Calculated properties

* Y2Ni2O5 in No. 55: r2SCAN maximum site-projected spin moment 1.580 μB
* KNaFeF4 in No. 107: PBEsol maximum site-projected spin moment 3.235 μB
* Ca2MgCo9 in R3m: PBE maximum site-projected spin moment 1.710 μB
* LiFeAs2O7 in C2: PBE+U maximum site-projected spin moment 4.340 μB [experimental value: ordered moment 4.28 μB (for Fe, incommensurate spiral structure, neutron powder diffraction)]
* CuMnO2 in No. 2, at a pressure of 5 GPa: PBEsol maximum site-projected spin moment 3.413 μB [experimental value: CuMnO2 (triclinic, magnetically ordered, P-1) at ambient pressure: ordered moment 3.05 μB (powder, for Mn, earlier neutron diffraction)]
* Fe2TiO4 in Fd-3m: LDA maximum site-projected spin moment 3.511 μB [experimental value: Fe2TiO4 (phase not stated): ordered moment 4.2 μB (for Fe, 4.2 K)]
* NaMnHfF7 in No. 63: PBE+U maximum site-projected spin moment 4.690 μB
* CaFeReO6 in Pc: PBE+U maximum site-projected spin moment 4.300 μB
* CsGdCdTe3 in No. 63: PBE+U maximum site-projected spin moment 6.880 μB
* CdFe4O7 in C2/c: r2SCAN maximum site-projected spin moment 3.960 μB
* Sr2RuHfO6 in No. 123: HSE06 maximum site-projected spin moment 1.587 μB
* MgCd2CoO4 in P3m1: HSE06 (remark: not the ground state) maximum site-projected spin moment 2.494 μB